{"compound": "NaS6Sr3Ta", "space_group": "R-3c, rhombohedral", "method": "DFT-r2SCAN", "hole effective mass in the ab plane [mₑ]": 3.0, "hole effective mass along the c axis [mₑ]": 2.5}
{"compound": "Mo6Ti", "space_group": "R-3m, rhombohedral", "method": "DFT-r2SCAN", "calculated electronic band gap [eV]": 0.00}
{"compound": "NaCuInCl6", "space_group": "C2", "method": "r2SCAN+rVV10", "magnetic moment per atom [Bohr magnetons per atom]": 0.00}
{"compound": "Au2BaF12", "space_group": "P-4m2, tetragonal", "method": "r2SCAN+rVV10 shifted to the HSE06 gap", "optical absorption edge at 1 μm⁻¹ (direct transitions only) [eV]": 4.13, "calculated absorption onset relative to the band gap [eV]": 0.14, "optical absorption edge at 10 μm⁻¹ (direct transitions only) [eV]": 4.35, "coefficient of direct absorption for 589 nm light [per μm]": 0.00, "ideal solar cell efficiency η (thickness L = 0.5 μm, direct absorption) [%]": 0.0}
{"compound": "GeSe6Ti", "space_group": "C2/m, monoclinic", "method": "r2SCAN+rVV10", "C46 [GPa]": -3.2}
{"compound": "C20H6F12O12S4", "space_group": "P-1, triclinic", "method": "r2SCAN + spin-orbit coupling", "SOC-corrected r2SCAN band gap [eV]": 2.54}
{"compound": "Ba2Bi3CaPd4", "space_group": "P-4m2, tetragonal", "method": "r2SCAN+rVV10", "E_f [eV per atom]": -0.76}
{"compound": "LiO5TeV", "space_group": "P212121, orthorhombic", "method": "DFT-r2SCAN", "C44 [GPa]": 31.7, "C55 [GPa]": 41.5, "C66 [GPa]": 30.2}
{"compound": "Ag2ScY2", "space_group": "P4/mbm, tetragonal", "method": "DFT-r2SCAN", "Y 4d partial density of states at the Fermi level per eV per Y atom": 1.15, "Sc 3d partial density of states at the Fermi level per eV per Sc atom": 1.33, "Ag 4d partial density of states at the Fermi level per eV per Ag atom": 0.042}
{"compound": "Ba4MgSr3", "space_group": "P4/mmm, tetragonal", "method": "DFT-r2SCAN", "volume [Å3/atom]": 57.4}
{"compound": "LuMn3O12Ra4", "space_group": "R-3m, rhombohedral", "method": "r2SCAN+U", "2p-projected electron count per O site in the occupied bands": 5.1, "DOS-weighted average of E − EF over occupied O 2p states [eV]": -2.00}
{"compound": "C11H17N3O3", "space_group": "Pc, monoclinic", "method": "r2SCAN+rVV10", "compression modulus [GPa]": 15}
{"compound": "Ca2MnAlO5", "space_group": "Ima2", "method": "r2SCAN+U", "C44 [GPa]": 72.8, "C55 [GPa]": 66.5, "C66 [GPa]": 78.4}
{"compound": "Al5Ba3SnSr2", "space_group": "P-6m2, hexagonal", "system": "119Sn Mössbauer spectrum", "method": "DFT-r2SCAN", "Sn isomer shift relative to CaSnO3 or SnO2 [mm/s]": 2.03, "Sn quadrupole splitting [mm/s]": 0.01, "electric field gradient (EFG) Vzz at tin nuclei [×10²¹ V/m²]": -0.175, "EFG asymmetry (Sn)": 0.00}
{"compound": "FNNi", "space_group": "P-3m1, trigonal", "method": "r2SCAN+rVV10 shifted to the HSE06 gap", "ordinary refractive index at 589 nm": 3.03, "refractive index n in the crystallographic c direction at λ = 589 nm": 3.00}
{"compound": "Au5Ni2Pd5", "space_group": "C2/m, monoclinic", "method": "DFT-r2SCAN", "density of states at the Fermi level [per eV per atom]": 0.63}
{"compound": "MgNiO7P2", "space_group": "P-1, triclinic", "method": "r2SCAN+U", "E_hull [meV per atom]": 34, "density ρ [g/cm^3]": 3.55}
{"compound": "InP5", "space_group": "Pmc21", "method": "r2SCAN+rVV10", "band-gap shift per unit pressure [meV/GPa]": -144, "calculated volumetric deformation potential of the energy gap [eV]": 3.56, "calculated direct band gap deformation potential ∂Eg,dir/∂ln V [eV]": 4.65, "B [GPa]": 24.8}
{"compound": "Ba2NbO6Tb", "space_group": "I4/m, tetragonal", "method": "DFT-r2SCAN", "volume [Å3/atom]": 15.2, "measured": "volume 15.19 Å³/atom (diffraction)"}
{"compound": "F9KO2Tc2", "space_group": "P2/c, monoclinic", "method": "r2SCAN+rVV10", "depth of the opposite-spin VBM below the overall VBM [eV]": 2.37, "opposite-spin conduction band edge above the CBM [eV]": 0.25}
{"compound": "I4MnV", "space_group": "P2/m, monoclinic", "method": "DFT-HSE06", "calculated Eg (direct) [eV]": 3.39, "calculated band-gap energy (incl. SOC) [eV]": 3.33}
{"compound": "Ca4InMg3", "space_group": "R-3m, rhombohedral", "method": "DFT-r2SCAN", "plasma energy ħω_p [eV]": 4.60, "rms Fermi velocity ⟨v_F²⟩^(1/2) [×10⁵ m/s]": 5.72, "resistivity–mean free path product (ρλ) [×10⁻¹⁶ Ω m²]": 14.5, "lowest plasma frequency ωp [eV]": 4.59, "maximum plasma energy ħω_p [eV]": 4.61, "electrical resistivity times electron mean free path (ρ·λ) for transport along the best axis [×10⁻¹⁶ Ω m²]": 14.2}
{"compound": "Rb6Si10O23", "space_group": "P-62m", "method": "DFT-r2SCAN", "Eg (r2SCAN, no SOC) [eV]": 4.72}
{"compound": "Ir3Y2Zn", "space_group": "R-3m, rhombohedral", "method": "DFT-r2SCAN", "average Y Bader charge [e]": 1.67, "average Ir Bader charge [e]": -1.19, "average Zn Bader charge [e]": 0.23}